Computed values

## Hg₂MgCl₆ (C2/m)
rVV10 results
remark: doubtful
orientationally averaged effective hole mass (harmonic average): 2.947 m₀

## Ru₂BaAsP (I4mm)
r²SCAN results
DOS near E_F (about ±0.2 eV): 0.338 states/eV per atom
direction-averaged Drude plasma frequency: 3.131 eV
ab-plane unscreened plasma frequency: 3.442 eV
c-axis unscreened plasma energy: 2.389 eV
direction-averaged resistivity scaling figure of merit (ρ_0λ): 25.18 10⁻¹⁶ Ω m²
ρ_0λ within the basal plane: 21.69 10⁻¹⁶ Ω m²

## PtIrMoTa (Pmmm)
r²SCAN+SOC results
DOS near E_F (about ±0.2 eV): 0.462 states/eV per atom
mean magnitude of the group velocity on the Fermi surface: 6.489 10⁵ m/s

## Mg₄Se₃Te (Cm), -0.5% uniaxial strain along [010]
PBEsol+D3(BJ)-ATM results
theoretical energy band gap: 1.88 eV

## chalcopyrite MgSiP₂, +1.5% shear strain between [100] and [001]
HSE results
theoretical energy band gap: 1.98 eV
lab value: unstrained MgSiP2 (chalcopyrite, I-42d): band gap = 2.34 eV (UV-vis-NIR transmittance)

## PtPdZr₄Si₄ (C2/m)
r²SCAN results
formation energy per atom: -1.04 eV atom⁻¹

## InAl4SbAs4 (R3m)
HSE results
theoretical energy band gap: 1.35 eV

## 3R-MoSe₂, -2% uniaxial strain along [11-20]
HSE06+D3 results
remark: without LO-TO splitting
highest Γ-point phonon frequency: 373 cm⁻¹
lab value: MoSe2 (monolayer, P63/mmc): highest zone-centre phonon = 355.1 cm⁻¹ (monolayer, 4 K, near-resonant Raman)

## Ca2Al3GaTe8 (Pm)
GGA-PBEsol results
remark: doubtful
static dielectric constant κ: 14.8

## HgPb₃Se₂Te₂ (R3m)
RS-DDH results
theoretical energy band gap: 0.88 eV

## In₂NP (P3m1)
r²SCAN results
remark: without LO-TO splitting
highest Γ-point phonon frequency: 539 cm⁻¹

## PbK₂Br₄ (C2/m)
r²SCAN results
theoretical energy band gap: 3.37 eV

## Ge₂STe₂Se (Cm)
rVV10 results
DOS near E_F (about ±0.4 eV): 0.407 states/eV per atom
highest zone-center phonon frequency of the computed cell: 348.2 cm⁻¹
ΔE_mix vs. Cm Ge₂SSe₃ and Cm Ge₂STe₃: 5.878 meV per atom

## BaMg4Ga2Si (P4/mmm)
PET-OMAD-S (machine-learned potential) results
V/N: 23.5 Å³/atom

## MgAg2SnTe4 (I-42m)
HSE results
theoretical energy band gap: 0.82 eV

## NaTlCaS2 (C2/m)
PET-OMAD-S+D3(BJ) (machine-learned potential) results
V/N: 23.8 Å³/atom